DFT results

tetragonal Ca3Mn2Si3O12 (space group I41/a, No. 88) by r2SCAN+U → atomic volume 11.0 Å3/atom [experiment: Ca3Mn2Si3O12 (Ia-3d): volume = 10.99 Å³/atom (diffraction)]
orthorhombic AlSiCN (space group Pmn21, No. 31) by r²SCAN → κph,a (300 K, r2SCAN BTE) 295.01 W/(m·K), κL along b at 300 K (r2SCAN, phonon BTE) 242.13 W/(m·K), phonon thermal conductivity along the c axis at 300 K from r2SCAN Boltzmann transport calculations 240.17 W/(m·K), Λ50 at 300 K (phonon BTE, r2SCAN) 461.0 nm, average LTC at 300 K excluding isotope scattering, from r2SCAN Boltzmann transport calculations 265.88 W/(m·K), four-phonon contribution to the total scattering rate of heat-carrying phonons at 300 K (BTE, r2SCAN) 1.5 %
rhombohedral MgCdTeSe (space group R3m, No. 160), temperature: 300 by HSE06 → κph at 300 K along the most thermally conductive direction, from the BTE at the HSE06 level 8.44 W/(m·K), orientation-averaged phonon thermal conductivity at 300 K excluding phonon-isotope scattering (BTE with the HSE06 hybrid functional) 8.13 W/(m·K), four-phonon scattering fraction for heat-carrying phonons at 300 K (BTE, HSE06) 20.4 %, MFP below which phonons contribute 50% of κ_lat at 300 K (HSE06, BTE) 83.2 nm, lattice thermal conductivity κa at 300 K (Boltzmann transport, HSE06 hybrid functional) 8.44 W/(m·K), lattice thermal conductivity along the b axis at 300 K from the Boltzmann transport equation with HSE06 8.44 W/(m·K)
rhombohedral HgCd4S5 (space group R3m, No. 160) by r²SCAN → atomic volume 25.5 Å3/atom
orthorhombic AgCu2SbS4(210) (space group Pmn21, No. 31) by r²SCAN → vacuum work function 5.49 eV
hexagonal HfZr2 (space group P6/mmm, No. 191) by r²SCAN → photon-energy span of the hyperbolic band 0.00 eV, C* value in CIELAB colour space 2, L* value 79.1, a* (redness/greenness) -1, b* component in CIE L*a*b* color space -2, minimum plasma frequency over polarization directions 3.69 eV
rhombohedral Cd4ZnS5 (space group R3m, No. 160) by r2SCAN+rVV10 → calculated E_gap 1.59 eV
orthorhombic HfAg3(100) (space group Pmmn, No. 59) by r²SCAN → vacuum work function 4.53 eV
orthorhombic FeB2 (space group Pnma, No. 62) by GGA-PBEsol → mass per unit volume 6.10 g cm⁻³, decomposition energy ΔEd (compound minus competing phases) -68 meV/atom
trigonal TaCo3Ga2 (space group P-3m1, No. 164) by r2SCAN, for the best-conducting or the mean polarisation (remark: above a zero of ε1 at 0.38 eV that is too damped to count) → lowest plasmon energy ħω_p (highest-conductivity or averaged polarization) 16.83 eV
trigonal HoCrTeO6 (space group P-31c, No. 163) by r2SCAN+U → compression modulus 168 GPa
orthorhombic K2TeS2 (space group Cmc21, No. 36) by r2SCAN+rVV10 → mass per unit volume 3.13 g cm⁻³, decomposition energy ΔEd (compound minus competing phases) -27 meV/atom, cohesive energy per atom 3.08 eV per atom